Calculated properties

We ran PBEsol on CoAuSn₈ in C222, No. 21 and found that its volume per atom is 23 Å³/atom. In experiments on SnO2 (P42/mnm), the volume is 11.92 Å³/atom (diffraction). We ran PBE on fluorite-type SnO2 in Fm-3m and found that its volume per atom is 11 Å³/atom. We ran SevenNet-l3i5 (machine-learned potential) on Hf₂Ti₃Mo₃N₈ in Pm, No. 6 (under 5 GPa pressure) and found that its volume per atom is 10 Å³/atom. We ran PBE on HfZrO₄ in Pban, No. 50 (+2% biaxial strain parallel to (100)) and found that its volume per atom is 12 Å³/atom. When BaHg in Pm3̄m, No. 221 is calculated with PBE, the volume per atom is 37 Å³/atom. Measurements on C (P63/mmc) find a volume of 5.66 Å³/atom (diffraction). When hexagonal diamond (C) is calculated with PBEsol, the volume per atom is 6 Å³/atom. When SrPbF₄ in R3̄m, No. 166 (-2% biaxial strain parallel to (0001)) is calculated with MACE-MPA-0 (machine-learned potential), the volume per atom is 17 Å³/atom. We ran SevenNet-l3i5 (machine-learned potential) on Co₆PtNi in P6̄m2, No. 187 (under uniaxial strain of +1.6% in the [0001] direction) and found that its volume per atom is 12 Å³/atom.